Calculations on the (110) surface of Ru-Pt-Ni compound Ru₂PtNi in P4mm, No. 99 (film 5.7 angstroms in thickness) with PBE yield a surface energy γ of 2.47 J m-2.
With PBE, we obtain for a (010)-cut slab of Ti-Mo compound TiMo (approximately 12 Å thick, {110} in cubic notation, with tantalum replacing the outermost titanium) a work function Φ of 4.75 eV.
Calculations on the (010) surface of mohite (Cu₂SnS₃) (film 17.1 angstroms in thickness) with PBE yield an ionisation energy of 4.94 eV. Measurements on Cu2SnS3 (Cc) find an ionisation energy of 5.18 eV (powder, photoemission yield spectroscopy).
With PBEsol, we obtain for the (100) surface of ordered Sn₀.₂₅Si₀.₂₅Ge₀.₅ in Pmn2₁, No. 31 (slab thickness 6.2 Å, H-passivated) an electron affinity of 3.37 eV.